* AlAs (aluminum arsenide): RPBE volume 24.1 Å3/atom; vs measured: volume 22.67 Å³/atom (diffraction)
* BAlN2 [Pmn21], (010) surface, 20.2 Å film: RPBE (remark: doubtful: it includes the strain energy of another functional's geometry) γ_surf 5.06 J/m^2
* MnCu5 [P2/m], (001) surface, 6.3 Å film: GGA-PBE E_vac − E_F 4.57 eV
* Mo-Ir-Pt compound Mo₆IrPt [#200], neutral Mo-on-Ir antisite defect, 32-atom cell, from the pure elements: GGA-PBEsol energy of formation 0.66 eV
* ordered GaSe₀.₈₇₅S₀.₁₂₅ [#156], neutral Se vacancy defect (site 4 of 7), 48-atom cell: HSE06@PBE calculated widest gap in the density of states around E_F 0.872 eV, calculated energy separation between the highest filled and lowest empty states 0.872 eV
* ordered Mg₀.₅Zn₀.₅Se [#156], neutral H in an interstitial position, 36-atom cell, from the pure elements: MACE-MPA-0 (machine-learned potential) energy of formation 1.30 eV
* HfZrTiN₃ (hafnium zirconium titanium nitride) [#44], neutral Zr-on-Hf antisite defect, 30-atom cell, from the pure elements: PET-MAD-S 1.6 (machine-learned potential) energy of formation 0.01 eV
* Co2FeAl [P4/mmm], (110) surface, 8.1 Å film: EAM (force field) γ_surf 1.66 J/m^2
* argutite (GeO₂), (100) slab, 4.4 Å film: GGA-PBE electron affinity (EA) 6.19 eV
* ordered Sn₀.₂₅Si₀.₂₅Ge₀.₅ [#160], neutral Sn vacancy defect, 28-atom cell, from the pure elements: PET-OMAD-S (machine-learned potential) energy of formation 1.65 eV
* ScInGa₂Al₄O₁₂ [#1]: GGA-PBE CBM effective mass 0.34 m_0
* ordered Zr₀.₅Ti₀.₅SeS [#65]: MACE-MPA-0 (machine-learned potential) incompressibility 74 GPa